{"compound": "AlCHfNb", "space_group": "P-3m1, trigonal", "system": "B_C (next to 6 Hf), substituted fraction x = 1/8", "method": "PBEsol", "mean density of states in a window of roughly ±0.4 eV centred on E_F [states/eV per atom]": 0.370}
{"compound": "GeSi2Sn", "space_group": "R3m, rhombohedral", "system": "Ge_i^{×}, supercell size: 52 atoms, reference: pure elements", "method": "PET-OMat-S (machine-learned potential)", "defect formation energy [eV]": 2.5}
{"compound": "ruthenium(IV) oxide", "space_group": "P4_2/mnm, tetragonal", "method": "PBEsol", "volume per atom [Å³ per atom]": 10, "observed": "volume = 10.45 Å³/atom (diffraction)"}
{"compound": "tin(IV) nitride", "space_group": "P31c, trigonal", "method": "PBEsol0", "calculated widest band gap in the vicinity of the Fermi level [eV]": 2.172, "calculated electronic gap between occupied and empty levels [eV]": 2.172, "observed": "Sn3N4 (γ, spinel, Fd-3m): band gap = 1.6 eV (direct, approximate)"}
{"compound": "As2GaIn2P", "space_group": "Cm, monoclinic", "system": "(010) facet, 6.2 Å thick film", "method": "PBEsol", "mean NN distance [Å]": 2.455, "slab thickness between the outermost nuclei [Å]": 4.759, "shortest interatomic distance d_min [Å]": 2.314}
{"compound": "α-copper indium diselenide", "system": "(110) facet, 4.1 Å thick film", "method": "PBE", "mean NN distance [Å]": 2.458, "slab thickness between the outermost nuclei [Å]": 2.703, "shortest interatomic distance d_min [Å]": 2.352}
{"compound": "AsK4PZn", "space_group": "R3m, rhombohedral", "system": "P_As^{×}, simulation box of 28 atoms", "method": "r²SCAN", "average nearest-neighbor outward relaxation at the defect site [Å]": -0.071, "maximum host-atom displacement Δr_max [Å]": 0.071}
{"compound": "Si2SrZn2", "space_group": "Imm2, orthorhombic", "system": "(010) facet, 4.4 Å thick film", "method": "PBE", "remark": "doubtful", "mean density of states in a window of roughly ±0.2 eV centred on E_F [states/eV per atom]": 0.565}
{"compound": "As2Ga6PSb3", "space_group": "P31m, trigonal", "method": "PET-OMat-S (machine-learned potential)", "volume per atom [Å³ per atom]": 26}
{"compound": "AgS2Sc", "space_group": "R3m, rhombohedral", "system": "(11-20) facet, 7.4 Å thick film", "method": "PET-OMAD-S (machine-learned potential)", "surface energy σ [J m-2]": 0.6}
{"compound": "zinc-blende gallium(III) phosphide", "system": "(110) facet, 15.4 Å thick film", "method": "rSCAN", "EA [eV]": 4.3, "observed": "electron affinity = 3.74 eV ((110) face, photoemission ionisation energy less the band gap)"}
{"compound": "1H-AlCaSi", "space_group": "P-6m2, hexagonal", "system": "(11-20) facet, 4.2 Å thick film", "method": "PBEsol", "remark": "doubtful: it includes the strain energy of another functional's geometry", "surface energy σ [J m-2]": 1.1}
{"compound": "chalcopyrite ZnSnP2", "space_group": "I-42d", "system": "Bi substituting for Sn, 1 in 8", "method": "r²SCAN", "lattice parameter along the a axis [Å]": 5.671, "unit-cell parameter c [Å]": 11.37, "mean dopant-site bond length (CN = 4) [Å]": 2.686, "change in average atomic volume [%]": 1.295}
{"compound": "GeSiO4", "space_group": "C2221", "method": "vdW-DF-cx", "calculated bandgap [eV]": 4.1}
{"compound": "CIn2S", "space_group": "R3m, rhombohedral", "system": "(11-20) facet, 3.8 Å thick film", "method": "PBE", "EA [eV]": 4.1}
{"compound": "MnFeCo2", "space_group": "P4mm", "system": "(110) surface, 6.9 Å film", "method": "SevenNet-0 (machine-learned potential)", "surface energy σ [J m-2]": 2.2}
{"compound": "Ge2InO7Y", "space_group": "C2, monoclinic", "method": "MACE-MPA-0 (machine-learned potential)", "formation energy per atom [eV/atom]": -2.3}
{"compound": "La4O4Se3", "space_group": "Amm2, orthorhombic", "method": "PBEsol", "lattice parameter along the a axis [Å]": 8.417, "b [Å]": 4.078, "unit-cell parameter c [Å]": 13.11, "observed": "a = 8.579 Å (single crystal, single-crystal X-ray diffraction, on the paper's own axes)"}
{"compound": "GeO6Si2", "space_group": "C2, monoclinic", "method": "PBE", "volume per atom [Å³ per atom]": 14}
{"compound": "AgAl6", "space_group": "C2/m", "system": "neutral Ag vacancy, 28-atom cell", "method": "PBEsol", "mean density of states in a window of roughly ±0.4 eV centred on E_F [states/eV per atom]": 0.415}
{"compound": "cubic rubidium tetrahydroborate", "space_group": "F-43m, cubic", "system": "(001) facet, 17.4 Å thick film", "method": "r²SCAN", "remark": "doubtful: it includes the strain energy of another functional's geometry", "surface energy σ [J m-2]": 0.1}
{"compound": "tantala", "space_group": "Cmmm, orthorhombic", "system": "(110) facet, 11.1 Å thick film", "method": "PBEsol", "E_vac − E_VBM [eV]": 6.6}
{"compound": "S3Sb4SeTe2", "system": "Sn_Sb (site 3 of 4) in a sheet, substituted fraction x = 1/16", "method": "PW91", "remark": "doubtful", "total spin magnetic moment of the cell [Bohr magnetons]": 0.353, "largest atomic spin magnetic moment [Bohr magnetons]": 0.040}
{"compound": "CrN2Ti", "space_group": "P4/mmm, tetragonal", "method": "PBEsol", "volume per atom [Å³ per atom]": 9}
{"compound": "GaInLa2O6", "space_group": "R-3, rhombohedral", "method": "revPBE", "remark": "doubtful: the cell is unstable against strain in DFT", "G_H [GPa]": 24.26, "isotropic Young's modulus in the Voigt–Reuss–Hill (VRH) scheme [GPa]": 68.27, "Poisson's ratio (Voigt–Reuss–Hill average)": 0.407, "aggregate compressional wave velocity V_P [km/s]": 4.788, "transverse elastic wave velocity in the polycrystal [km/s]": 1.896, "Debye temperature Θ_D from the average sound velocity [K]": 267.1}
{"compound": "AlAs3Ga2", "space_group": "Cm, monoclinic", "system": "Se_As (next to 1 Al and 3 Ga), -1% biaxial strain in the (001) plane, 1/15 doping", "method": "AM05", "calculated widest band gap in the vicinity of the Fermi level [eV]": 0.805, "calculated electronic gap between occupied and empty levels [eV]": 0.000}
{"compound": "tetragonal tungsten disilicide", "system": "(101) facet, 11.9 Å thick film", "method": "PBE", "remark": "doubtful: it includes the strain energy of another functional's geometry", "surface energy σ [J m-2]": 2.2}
{"compound": "IrO4Ti", "system": "(100) film, approximately 10 Å in thickness, {110}-oriented in the parent tetragonal frame, selenium in place of the outermost oxygen", "method": "r²SCAN", "electron work function [eV]": 6.1}
{"compound": "Al2AsGa3P4", "space_group": "Imm2, orthorhombic", "system": "Al_P^{×} (next to 3 Al and 1 Ga), simulation box of 30 atoms", "method": "optB88-vdW", "remark": "doubtful: the moment doesn't fit the electron count, so bands are partly filled on this k-mesh", "total spin magnetic moment of the cell [Bohr magnetons]": 0.778, "largest atomic spin magnetic moment [Bohr magnetons]": 0.229}
{"compound": "S5SeSn2Ta", "space_group": "Cm, monoclinic", "method": "PBE", "mean density of states in a window of roughly ±0.2 eV centred on E_F [states/eV per atom]": 0.211}
{"compound": "Mo2Se3Te", "space_group": "P3m1, trigonal", "system": "V_Te^{×}, simulation box of 24 atoms", "method": "vdW-DF-cx", "calculated electronic gap between occupied and empty levels [eV]": 0.191}
{"compound": "As3Ga2In3Sb2", "space_group": "Cm, monoclinic", "system": "In_Sb^{×} (next to 3 Ga and 1 In), supercell size: 30 atoms, reference: pure elements", "method": "r²SCAN", "defect formation energy [eV]": 1.6}